According to DFT (PBEsol), the (0001) surface plane of chi-WCo3 (4.0 Å thick film) has an electronic DOS in a window of about ±0.2 eV centered on the Fermi energy of 1.134 states/eV per atom, a spin polarisation in the vicinity of the Fermi level of -67.66 % and a largest single-site spin moment (m_max) of 0.781 μB.
According to RPBE, L12 TiZn3 (Pm-3m) (remark: doubtful: it includes the strain energy of another functional's geometry) has a formation enthalpy of -0.16 eV per atom.
According to DFT (PBE), the (110) surface of tetragonal LaC2 (I4/mmm) (11.2 Å film) has a surface formation energy of 0.55 J/m2.
According to DFT (PBEsol), the (010) surface of monoclinic NbTe2 (C2/m) (3.6 Å film) has a theoretical VBM–CBM gap of 0.00 eV. In the lab, bulk NbTe2 (C2/m) shows a band gap of 0 eV (a metal, no gap).
According to r2SCAN meta-GGA, neutral antisite Zr on the Ti sublattice (site 1 of 2) in ZrTi3O8 (Cmmm) (24-atom supercell) has a theoretical widest DOS gap near the Fermi level E_F of 2.559 eV and a theoretical energy gap between occupied and unoccupied states of 2.559 eV.
According to DFT (PBE), a neutral missing P atom (5-fold site) in AgP2 (P2_1/c) (supercell size: 24 atoms, chemical potential limit: P-rich) has a defect formation enthalpy ΔH_f of 1.62 eV.
At the DFT (PBE) level, a neutral Al vacancy (site 1 of 2) in Al2BAs3 (P3m1) (24-atom cell) shows a theoretical energy gap between occupied and unoccupied states of 0.000 eV.
According to DFT (PBE), the (100) surface of Au (I4/mmm) (5.1 Å film) has a theoretical VBM–CBM gap of 0.00 eV. Experiment gives bulk Au (Fm-3m) a band gap of 0 eV (a metal, no gap).